We ran Stillinger-Weber (force field) on ordered HgS$_{0.5}$Se$_{0.5}$ [Cm] and found that its volume is 26.6 Å³ per atom.

We ran r²SCAN on a (001)-oriented ZrSi2-type hafnium digermanide surface (t$_{film}$ = 7.5 Å) and found that its surface energy is 1.21 J/m².

When a 2D sheet of GeS$_{2}$Sb$_{2}$Te$_{2}$ [R3m] (number of layers: 1) is calculated with rev-vdW-DF2 (remark: doubtful), the ionization energy is 5.81 eV.

When Mo$_{2}$RuW$_{3}$ [Amm2] is calculated with r²SCAN, the density is 15.01 g/cm³, the mean distance to the nearest neighbour is 2.675 Å, the lattice constant a is 4.462 Å, the lattice constant b is 3.151 Å, the lattice constant c is 13.29 Å and the mean distance from Mo to its 8 nearest neighbours is 2.727 Å.

When a (100)-oriented C$_{2}$GeSi$_{2}$Sn surface [I-4m2] (t$_{film}$ = 5.2 Å) is calculated with GGA-PBEsol, the work function is 4.99 eV.

We ran r²SCAN+D3(BJ) on LiNaO$_{6}$Ta$_{2}$ [R3] and found that its electron effective mass is 2.52 electron masses.

We ran GGA-PBE on a (010)-oriented NTiZr surface [Cmmm] (t$_{film}$ = 15.4 Å) and found that its surface energy is 2.42 J/m².

We ran GGA-PBEsol on AlHg$_{2}$In$_{3}$Se$_{8}$ [C2] and found that its hole mass (harmonic mean over directions) is 0.196 m_e and its energy of mixing from HgIn2Se4 and HgAl2Se4 in the I-4 structure is 2.478 meV/atom.

When C54 TiSi2 [Fddd] is calculated with DFT-LDA, the density of states within about 0.2 eV of the Fermi level is 0.361 states/eV per atom.

When the (110) surface of AgTaS3 [Cmcm] (6.5 Å film) is calculated with WC, the ionization energy is 5.48 eV.

When a neutral Pd vacancy in PdPb2 [I4/mcm] (24-atom cell) is calculated with GGA-PBEsol, the density of states within about 0.4 eV of the Fermi level is 0.462 states/eV per atom.

When GaAlO3 [R3c] is calculated with PBE0@PBE, the calculated widest gap near the Fermi level is 6.062 eV and the calculated gap between filled and empty levels is 6.062 eV. Experimentally, GaAlO3 (alloy, R-3c) has a band gap of 6.45 eV (film, XPS energy-loss onset).

We ran HSE on S$_{4}$Se$_{2}$Sn$_{3}$ [P-3m1] and found that its calculated widest gap near the Fermi level is 1.180 eV and its calculated gap between filled and empty levels is 1.180 eV.

When Al$_{3}$As$_{2}$P [I-4m2] is calculated with GGA-PBEsol, the hole mass (harmonic mean over directions) is 0.267 m_e, the shear modulus (Hill average) is 41.24 GPa, the Young's modulus (Hill average) is 105.0 GPa, the elastic constant C11 is 140.3 GPa and the elastic constant C12 is 32.74 GPa.

When AsO$_{6}$PbSb [P312] is calculated with GGA-PBE, the electron effective mass is 0.36 electron masses.

When a 2D sheet of PtS$_{3}$SeSn [Pm] (number of layers: 1) is calculated with HSE06@PBE (remark: doubtful), the ionization energy is 6.77 eV.

We ran GGA-PBEsol on a (0001)-oriented hcp copper surface [P6$_{3}$/mmc] (t$_{film}$ = 8.3 Å) and found that its density of states within about 0.2 eV of the Fermi level is 0.354 states/eV per atom.

When CrF$_{6}$V [R-3] is calculated with DFT-LDA (remark: doubtful: it includes the strain energy of another functional's geometry), the formation energy is -2.86 eV per atom.

When the As$_\text{S}^{0}$ defect (site 2 of 3) in a sheet of ordered As$_{2}$S$_{1.5}$Se$_{1.5}$ (pure-element reservoirs, 30-atom supercell) is calculated with PBE+D3(BJ), the formation energy is 1.36 eV.

We ran HSEsol on a (11-20)-oriented GeSeSn$_{2}$Te$_{2}$ surface [P3m1] (t$_{film}$ = 8.7 Å) and found that its calculated band gap is 1.08 eV.

We ran BLYP on the Cu$_\text{Ni}$ defect in Na$_{2}$NiO$_{2}$ [C2/m] (site fraction 1/7) (remark: doubtful) and found that its calculated widest gap near the Fermi level is 0.404 eV.

We ran GGA-PBEsol on a (11-20)-oriented CaMgS$_{2}$ surface [R-3m] (t$_{film}$ = 5.7 Å) and found that its ionization energy is 4.30 eV.

We ran DFT-LDA on the Sn$_\text{Sb}$ defect in a sheet of BiMnSbTe$_{4}$ (site fraction 1/4) and found that its net spin moment of the cell is 19 μB and its largest spin moment on one atom is 3.940 μB.

When a (10-10)-oriented FeNi surface [R-3m] (t$_{film}$ = 5.7 Å) is calculated with GGA-PBEsol, the magnetic moment is 1.72 μB per atom.